1. Sn2FeNbO6 (P4/mmm): DFT (PBE) calculated band gap 0.00 eV
2. WSSe (P-6m2), P-6m2 order with 35% unlike pairs: GFN1-xTB (tight binding) calculated band gap 0.28 eV; vs measured: WSSe (P3m1): optical gap 1.84 eV (film, 1 layer, photoluminescence band centre)
3. lithium carbonate (P6₃/m): DFT (PBE) calculated band gap 4.98 eV; vs measured: Li2CO3 (C2/c): optical gap 7.5 eV (roughly, between 7.1 and 7.6 eV by the onset's assumed shape, at 295 K, by reflection electron energy loss spectroscopy)
4. InGa3P3As (Cm), -3% biaxial strain in the (001) plane: DFT (PBEsol) calculated band gap 0.84 eV